First-principles data

Task: estimate the PET-OMat-S (machine-learned potential) result for calcite-type GaBO₃ (space group R3̄c) ((0001) biaxial strain, ε = +3%).
Answer: cell volume per atom 9.3 Å³ per atom
Experimentally, unstrained GaBO3 (R-3c) has a volume of 8.53 Å³/atom (100 K, diffraction).

Q: What does LDA give for Fe (space group I4/mmm)?
A: The density of electronic states g(E) within roughly 0.4 eV on either side of the Fermi level is 1.455 states/eV per atom and the maximum site-projected spin moment is 1.244 μB.
When Fe (γ (fcc), Fm-3m) is measured, the ordered moment is 0.7 μB (for Fe, approximate, metastable γ-Fe at low temperature).

Q: What does PBEsol give for La2Cl3Br3 (space group Pm) (+1.8% shear strain between [010] and [001])?
A: The strain-induced change in total energy is 0.714 meV per atom and the shearing stress is 0.458 GPa.

Task: estimate the PBE result for AuAg₂In (space group P3m1).
Answer: a-axis length 3.086 Å, unit-cell edge length c 9.429 Å, ρ 11.26 g/cm^3, average nearest-neighbor distance 2.922 Å, shortest In–neighbor distance in the first coordination shell 2.981 Å and distance from In to its farthest first-shell neighbor 3.086 Å

Q: What does PBE give for H₂HfWO₆ (space group R3̄)?
A: The conduction-band effective mass is 0.65 m_0.

Task: estimate the r2SCAN result for Li₃Cu₃PAs (space group P3m1) (+2% strain applied along the [11̄00] axis).
Answer: density of electronic states g(E) within roughly 0.2 eV on either side of the Fermi level 0.046 states/eV per atom

Task: estimate the LDA result for WMoTe₄ (space group P6̄m2) ((0001) biaxial strain, ε = -0.75%).
Answer: conduction-band effective mass 0.44 m_0

Task: estimate the PBE+D3(BJ) result for Al₂TeSe (space group R3m) (in the Ga₂TeSe lattice).
Answer: average nearest-neighbor distance 2.550 Å and average nearest-neighbor distance at the 4-coordinate Al site 2.566 Å

Task: estimate the PBEsol result for LiCuInS₃ (space group Imm2) (under 3 GPa).
Answer: cell volume per atom 17.7 Å³ per atom

Q: What does PBE+D3(BJ) give for TaWSe₄ (space group C2/m) ((100) biaxial strain, ε = +3%)?
A: The a-axis length is 25.75 Å, the unit cell dimension b is 3.455 Å, the unit-cell edge length c is 5.986 Å, the ρ is 8.727 g/cm^3, the average nearest-neighbor distance is 2.571 Å and the shortest W–neighbor distance in the first coordination shell is 2.564 Å.
In the lab, unstrained W0.50Ta0.50Se2 (alloy, CdCl2 type, R-3m) shows a density of 8.999 g/cm³ (powder, X-ray density).

Task: estimate the PBEsol result for MnSn2 (space group I4/mcm) (-1.5% biaxial strain in the (100) plane) (remark: doubtful).
Answer: strain-induced change in total energy 6.285 meV per atom

Q: What does PET-OMat-S+D3(BJ) (machine-learned potential) give for Na₂HCl (space group R3̄m)?
A: The Voigt–Reuss–Hill shear modulus is 17.10 GPa, the Young's modulus (Voigt–Reuss–Hill average) is 41.98 GPa, the elastic stiffness coefficient c11 is 48.29 GPa, the elastic stiffness coefficient c12 is 19.32 GPa, the elastic stiffness coefficient c13 is 11.32 GPa and the elastic stiffness coefficient c33 is 50.46 GPa.

Q: What does PBE give for Cd₂SSe (space group P4/mmm) (under 2 GPa) (remark: doubtful)?
A: The density of electronic states g(E) within roughly 0.2 eV on either side of the Fermi level is 0.077 states/eV per atom.

Q: What does LDA give for ZrMo2ReS8 (space group P3m1) (remark: doubtful)?
A: The density of electronic states g(E) within roughly 0.4 eV on either side of the Fermi level is 0.289 states/eV per atom.

Q: What does PBE0 give for Sr₃GeSe₄ (space group Pm3̄m)?
A: The theoretical bandgap energy is 2.25 eV.

Task: estimate the LDA result for HfTi₃O₈ (space group C222) (-1.2% strain applied along the [010] axis).
Answer: distance from Ti to its farthest first-shell neighbor 2.021 Å and average Poisson strain 0.353 %

Q: What does PBEsol give for InWO3 (space group Pm-3m) (remark: doubtful)?
A: The density of electronic states g(E) within roughly 0.2 eV on either side of the Fermi level is 0.240 states/eV per atom.

Task: estimate the HSE06@PBE result for Na₂CdSe₂O₆ (space group R3̄m).
Answer: theoretical bandgap energy 5.40 eV

Task: estimate the HSE06 result for AgCuTa₂O₆ (space group R32) (+1% strain applied along the [0001] axis).
Answer: theoretical direct band gap 2.086 eV

Task: estimate the SevenNet-0 (machine-learned potential) result for PtRu₂CoSi₄ (space group Pm).
Answer: formation enthalpy -0.65 eV per atom

Q: What does RPBE give for CdPbSbCl (space group P3m1)?
A: The density of electronic states g(E) within roughly 0.2 eV on either side of the Fermi level is 0.336 states/eV per atom.

Q: What does HSE06@PBE give for rock-salt LiH (+1% strain applied along the [111] axis)?
A: The theoretical direct band gap is 3.990 eV.

Task: estimate the PBEsol result for HfAl (space group P-6m2) (+1% uniaxial strain along [1-100]).
Answer: cell volume per atom 19.1 Å³ per atom

Q: What does PBE give for tetragonal ZrOS (space group P4/nmm) (-3% uniaxial strain along [110], other dimensions held)?
A: The strain-induced change in total energy is 12.69 meV per atom and the uniaxial stress (+ tensile, − compressive) is -10.21 GPa.

Q: What does AM05 give for BaPbP (space group P6̄m2)?
A: The density of electronic states g(E) within roughly 0.2 eV on either side of the Fermi level is 0.390 states/eV per atom and the Fermi-surface average of v_F is 5.915 10⁵ m/s.

Q: What does PBEsol give for a sheet of InGaTe2?
A: The hole conductivity effective mass (directional harmonic mean) is 0.233 m_0.

Task: estimate the WC result for Sc₂PdIn (space group F4̄3m).
Answer: cell volume per atom 18.9 Å³ per atom

Q: What does LDA give for GeSi3 (space group P3m1) (-1.5% biaxial strain in the (0001) plane)?
A: The theoretical direct band gap is 0.871 eV.

Task: estimate the PBEsol result for TiSiC₂ (space group P3m1) ((0001) biaxial strain, ε = +0.75%) (remark: doubtful).
Answer: conduction-band effective mass 0.26 m_0

Task: estimate the PET-OMat-S (machine-learned potential) result for Ga₄PAs₂Sb (space group Amm2).
Answer: Debye temperature from elastic constants 307.8 K

Q: What does PBEsol give for antifluorite Mg₂Pb (remark: without LO-TO splitting)?
A: The maximum zone-center phonon frequency (no LO-TO splitting) is 204 1/cm.

Task: estimate the PBE result for In₃ScN₄ (space group P4̄3m) (in the Y₃ScN₄ lattice).
Answer: average nearest-neighbor distance 2.211 Å and average nearest-neighbor distance at the 4-coordinate In site 2.266 Å